At the vdW-DF2 level, CrRuBr6 (C2/m) shows a D(E) averaged from about 0.2 eV below to about 0.2 eV above E_F of 0.578 states/eV per atom, a spin polarization near E_F of -46.70 % and a maximum local spin moment of 3.056 μ_B. According to SCAN+rVV10, Mg8SSe7 (P3m1) (-4.5% biaxial strain in the (0001) plane) has an average electron effective mass of 0.22 m_e. At the WC level, CuAlSe2 (Pmn21) shows a cell volume per atom of 22 Å³ per atom. Measurements on CuAlSe2 (I-42d) find a volume of 21.54 Å³/atom (diffraction). According to MACE-MPA-0 (machine-learned potential), Li1 Mg2 Ni1 (Fm3̄m, No. 225) has a ΔE_f of -0.1 eV/atom. At the PBEsol level, B3 O15 P3 Pb1 Sr2 (C2, No. 5) (+3% uniaxial strain along [100]) (remark: doubtful) shows an average electron effective mass of 2.68 m_e. At the BEEF-vdW level, Cu1 Y1 (Cmcm, No. 63) shows a D(E) averaged from about 0.2 eV below to about 0.2 eV above E_F of 0.906 states/eV per atom and a mean Fermi speed of 3.001 10⁵ m/s. At the PBEsol level, SrCa5Pt3Li3 (Cm) (at 2 GPa) shows a cell volume per atom of 26 Å³ per atom. At the HSE06 level, Ta1 V4 Zr1 (I2₁2₁2₁, No. 24) shows a calculated band gap of 0.0 eV. According to r2SCAN, As2 Nb1 (C2/m, No. 12) (-3% biaxial strain in the (100) plane, other dimensions held) has an average nearest-neighbour interatomic distance of 2.569 Å, a shortest center-to-vertex distance in the As coordination polyhedron of 2.411 Å and a distance from arsenic to the furthest atom in its first coordination sphere of 3.061 Å. According to HSE06, Al2 Cu1 Ir1 (Cmme, No. 67) (at 1.5 GPa) has a cell volume per atom of 13 Å³ per atom. According to r2SCAN, ordered Ta₀.₅Nb₀.₅C (P3̄m1, No. 164) (at 4 GPa) has a dilatation ΔV/V of -1.506 %. At the r²SCAN+D3(BJ) level, CH₄P₂O (P4̄2₁m, No. 113) (at 3 GPa) shows an average electron effective mass of 1.03 m_e. According to HSE06, IrPt (I41/amd) has a Debye temperature from elastic constants of 358.5 K. According to r²SCAN+rVV10, HfTaSeTe3 (Pm) (-1% biaxial strain in the (001) plane) has a cell volume per atom of 27 Å³ per atom. At the HSE06 level, In1 Mo3 O9 (P6mm, No. 183) (+1.2% uniaxial strain along [0001]) shows a maximum local spin moment of 0.358 μ_B. At the CHGNet 0.3.0 (machine-learned potential) level, Ca2 Cu6 P5 (I4/mmm, No. 139) (-0.8% biaxial strain in the (001) plane) shows an elastic strain energy of 0.592 meV atom⁻¹ and an average of the two in-plane principal stresses (tension taken as positive) of -0.760 GPa.